BEEF-vdW predicts that orthorhombic SiSe2 [Ibam] has an energy of formation of -0.44 eV/atom. In the lab, it shows a formation enthalpy of -180 kJ/mol (298 K, thermochemical tables).
r2SCANh predicts that AuCu3-type Pt3Tm has an energy of formation of -1.22 eV/atom. In experiments on it, the formation enthalpy is -364 kJ/mol (give or take 0.022, by direct synthesis calorimetry).
B3LYP gives MnP-type NiSi an energy of formation of -0.36 eV/atom. Measurements on it find a formation enthalpy of -83.9 kJ/mol (298 K).
RPBE predicts that YbTe [Fm-3m] has an energy of formation of -1.49 eV/atom.
B3LYP predicts that MnPt [P4/mmm] has an energy of formation of -0.88 eV/atom.
PBE+D3 gives β-Ge3N4 [P63/m] an energy of formation of -0.10 eV/atom. In the lab, Ge3N4 (phase not stated) shows a formation enthalpy of -61.9 kJ/mol (298 K).
r2SCAN+rVV10 predicts that FeI2 [P-3m1] has an energy of formation of -0.31 eV/atom. Experimentally, FeI2 (P-3m1) has a formation enthalpy of -113 kJ/mol, or -0.3904 eV/atom (298 K).
HSEsol predicts that hauerite (MnS2) has an energy of formation of -0.81 eV/atom. Measurements on it find a formation enthalpy of -223.8 kJ/mol, or -0.7732 eV/atom (hauerite, 298 K).